According to r2SCANh, trigonal Cu17AuIn9Ga9O36 (space group P3m1) has a volume per atom of 12.2 Å^3/atom.
At the r²SCAN level, CuPt-ordered GaAs0.5P0.5 shows a volume per atom of 21.5 Å^3/atom.
According to r²SCAN, hexagonal RaSnO3 (space group P63/mmc) has a volume per atom of 15.1 Å^3/atom.
At the r2SCAN+rVV10 level, cubic NaBiSe2 (space group Fd-3m) shows a volume per atom of 26.3 Å^3/atom.
At the r²SCAN level, tetragonal MgTe (magnesium telluride) (space group P42/mnm) shows a volume per atom of 35.1 Å^3/atom. In the lab, MgTe (P63mc) shows a volume of 32.42 Å³/atom (diffraction).
According to r²SCAN, hexagonal ZnMoN2 (space group P63/mmc) has a volume per atom of 9.9 Å^3/atom.
According to r²SCAN, tetragonal FeCoSn4 (space group I422) has a volume per atom of 19.0 Å^3/atom.
At the r²SCAN level, hexagonal Co8Ir15Zn9 (space group P-6m2) shows a volume per atom of 13.3 Å^3/atom.
According to PBE0, ScAlF6 (space group Fm-3m) has a volume per atom of 13.9 Å^3/atom.
At the HSE06 level, gadolinium aluminate perovskite shows a volume per atom of 10.3 Å^3/atom. When it is measured, the volume is 10.38 Å³/atom (295 K, diffraction).
According to r2SCAN+rVV10, hexagonal NaSnN (space group P63mc) has a volume per atom of 17.4 Å^3/atom. Experiment gives NaSnN (P63mc) a volume of 17.44 Å³/atom (220 K, diffraction).
At the r²SCAN level, Y2AgGaO5 (space group P31m) shows a volume per atom of 14.1 Å^3/atom.